At the HSE06 level, trigonal In5AlSb6 in P3m1 shows a mean atomic volume of 34 Å3/atom.

According to PET-OMat-S (machine-learned potential), BaBi2O6 in P-31m has a mean atomic volume of 18 Å3/atom.

According to TPSS, CrB-type nickel monoboride has a mean atomic volume of 8 Å3/atom. As measured, it has a volume of 8.02 Å³/atom (diffraction).

According to r²SCAN+SOC, Al4PAsSb2 in Cm has a mean atomic volume of 25 Å3/atom.

At the LDA level, tetragonal Rb2Ca2SbBi in P4mm shows a mean atomic volume of 39 Å3/atom.

At the HSE06 level, Tl2MnCl5Br in I4mm shows a mean atomic volume of 28 Å3/atom.

At the MS-B86bl level, orthorhombic NbW in Cmmm shows a mean atomic volume of 17 Å3/atom.

According to PET-OMat-S+D3(BJ) (machine-learned potential), BaV2O6 in Pbam (remark: doubtful: it relaxed to a cell whose proportions differ from the given one's by over 8%) has a mean atomic volume of 13 Å3/atom.

At the SevenNet-0 (machine-learned potential) level, ε-titanium(II) oxide shows a mean atomic volume of 11 Å3/atom. Experimentally, TiO (Fm-3m) has a volume of 9.11 Å³/atom (diffraction).

According to PET-OMat-S (machine-learned potential), tetragonal Ta2Ti2GeSi in P4mm has a mean atomic volume of 16 Å3/atom.

According to PET-MAD-S 1.6 (machine-learned potential), CdHg4Se2Te3 in I-4m2 has a mean atomic volume of 33 Å3/atom.

At the LDA level, hexagonal TaSiC2 in P63mc shows a mean atomic volume of 12 Å3/atom.

At the HSE06 level, NiAl2 in Cmcm shows a mean atomic volume of 13 Å3/atom.

According to HSE06, hexagonal SiSn in P-6m2 has a mean atomic volume of 27 Å3/atom.

At the PBEsol level, tetragonal Cs2K2OIBr in I4mm shows a mean atomic volume of 37 Å3/atom.

According to HSEsol, tetragonal Ba2InO4 in I4/mmm has a mean atomic volume of 16 Å3/atom.

At the r²SCAN+D3(BJ)-ATM level, SrBiBO4 in C2/m shows a mean atomic volume of 14 Å3/atom.

According to r²SCAN-L, cubic Mg4Ag3PtSb4 in P-43m has a mean atomic volume of 23 Å3/atom.

According to PET-MAD-S 1.6 (machine-learned potential), trigonal KMgAsCl6 in P312 has a mean atomic volume of 28 Å3/atom.

At the PET-OMat-S (machine-learned potential) level, cubic NbRu2In in Fm-3m shows a mean atomic volume of 16 Å3/atom.

At the r2SCAN level, monoclinic RbSiH2 in C2 (-1% isotropic strain within the (100) plane) shows a mean atomic volume of 24 Å3/atom.

According to r2SCAN, D022 tantalum trialuminide (-1% isotropic strain within the (100) plane) has a mean atomic volume of 15 Å3/atom. In the lab, unstrained TaAl3 (I4/mmm) shows a volume of 15.75 Å³/atom (293 K, diffraction).

At the HSE06 level, orthorhombic Sc2AlSiGe in Imm2 shows a mean atomic volume of 18 Å3/atom.

According to PBEsol, orthorhombic AgCu2In in Ama2 has a mean atomic volume of 15 Å3/atom.